DFT results

AuCu6 (R-3m), -0.5% uniaxial strain along [0001] / LDA / density of states within about 0.2 eV of the Fermi level 0.296 states/eV per atom
orthorhombic PbSnF₄ (C222₁, orthorhombic), +1% equibiaxial strain in (010) / PET-OMAD-S (machine-learned potential) / energy relative to the unstrained cell 0.905 meV/atom / mean in-plane stress, positive in tension 0.808 GPa
orthorhombic YSc₂N₃ (Immm, orthorhombic) / PBEsol / lowest optical phonon at the zone centre (negative if imaginary) 161.4 cm⁻¹
monoclinic ScIn₃Ga₂N₆ (Cm, monoclinic) / LDA (remark: doubtful) / hole mass (harmonic mean over directions) 1.234 m_e
trigonal YScGaN₃ (P3m1, trigonal) / PBE / mean electron effective mass 0.37 m_e
orthorhombic BaYCr₃O₇ (Cmm2, orthorhombic) / r²SCAN / largest spin moment on one atom 2.910 μB
tetragonal KCdSb (P4/nmm, tetragonal) / PBEsol / formation energy -0.39 eV/atom
orthorhombic ordered Sn₀.₅Ge₀.₅Se (Pmc2₁, orthorhombic), uniaxial strain ε = +1% along [100] / PBE (remark: doubtful: the k-points may have missed a band edge, or a crossing of bands) / mean electron effective mass 0.22 m_e
dyscrasite (Ag₃Sb) (Pmm2, orthorhombic) / PBE+D3(BJ) / density of states within about 0.2 eV of the Fermi level 0.276 states/eV per atom / mean Fermi velocity 8.901 10⁵ m/s
tetragonal CsO₂ (I4/mmm, tetragonal), +1% equibiaxial strain in (001) / r²SCAN / calculated band gap 0.00 eV
rhombohedral ScAl₃O₆ (R3, rhombohedral) / rigid-ion Morse (force field) / bulk modulus 249 GPa
InBN2 (Cm), +2% uniaxial strain along [010] / PBEsol / energy relative to the unstrained cell 6.424 meV/atom / uniaxial stress, positive in tension 9.211 GPa
cubic ordered AlSb₀.₂₅As₀.₇₅ (P-43m, cubic) / GFN1-xTB (tight binding) / volume 22.6 Å³/atom
tetragonal Cd₇Si (P4/mmm, tetragonal) / PBEsol / volume 20.5 Å³/atom
orthorhombic ordered Sn₂.₂₅Ge₀.₇₅O₄ (C222, orthorhombic), using the Sn₉Pb₃O₁₆ cell parameters / PW91 / calculated smallest direct gap 1.289 eV
orthorhombic ordered ZnS₀.₅Se₀.₂₅Te₀.₂₅ (Pmm2, orthorhombic) / PBE (remark: doubtful) / hole mass (harmonic mean over directions) 0.289 m_e
KO₃Cl phase II (R3m, rhombohedral) / PBEsol / volume 16.5 Å³/atom; vs experiment: KO3Cl (P21/m): volume 17.05 Å³/atom (diffraction)
rhombohedral ordered Sc₀.₆In₀.₄N (R-3m, rhombohedral), uniaxial strain ε = +2% along [0001] / vdW-DF-C09 / hole mass (harmonic mean over directions) 0.418 m_e
Mg3Sb2 (P-3m1) / PET-OMAD-S (machine-learned potential) (remark: without LO-TO splitting) / highest zone-center phonon frequency 243 cm-1
tetragonal MoGe₂, +1% equibiaxial strain in (001) / PBE (remark: without LO-TO splitting) / highest zone-center phonon frequency 257 cm-1
orthorhombic ordered PtGe₀.₅Si₀.₅ (Pmc2₁, orthorhombic), uniaxial strain ε = +2.4% along [001] / PBE / density of states within about 0.2 eV of the Fermi level 0.236 states/eV per atom
monoclinic AlB₇N₈ (Cm, monoclinic), +2% equibiaxial strain in (001) / PBE / lattice constant a 11.77 Å / lattice constant b 2.681 Å / lattice constant c 8.783 Å / density 3.318 g/cm³ / mean distance to the nearest neighbour 1.584 Å / shortest distance from Al to its first shell of neighbours 1.791 Å
tetragonal ordered ZrGe₀.₅Si₀.₅O₄ (I-4, tetragonal) / PBEsol / lattice constant a 4.799 Å / lattice constant c 10.50 Å / density 5.650 g/cm³ / mean distance to the nearest neighbour 1.787 Å / shortest distance from O to its first shell of neighbours 1.663 Å / longest distance from O to its first shell of neighbours 1.770 Å
orthorhombic Sr₂BiTaO₆ (Amm2, orthorhombic), under an applied pressure of 4.5 GPa / PBEsol (remark: doubtful) / lattice constant b 6.230 Å / longest distance from Bi to its first shell of neighbours 2.301 Å
tetragonal LaAlS₃ (I-4m2, tetragonal) / r²SCAN / mean electron effective mass 0.46 m_e
tetragonal Nb₂TaCN₂ (I4mm, tetragonal) / r²SCAN / formation energy -1.00 eV/atom
HgCuSTe (P-4m2) / MACE-MPA-0 (machine-learned potential) / formation energy -0.12 eV/atom
orthorhombic Hf₃Ti₄N₇ (Immm, orthorhombic) / PBE / formation energy -1.73 eV/atom
rhombohedral GaBiO₃ (R-3c, rhombohedral) / PBE / volume 12.0 Å³/atom
ZnBi2SiO6 (R3) / MACE-MPA-0 (machine-learned potential) (remark: without LO-TO splitting) / highest zone-center phonon frequency 681 cm-1
TiV3O8 (P2/m), -0.75% biaxial strain in the (001) plane / CHGNet 0.3.0 (machine-learned potential) / volume 10.4 Å³/atom
orthorhombic Pd₃In₂CuSn₂ (Pmm2, orthorhombic), using the Pd₃Ag₂CuSn₂ cell parameters / PBEsol / density of states within about 0.2 eV of the Fermi level 0.276 states/eV per atom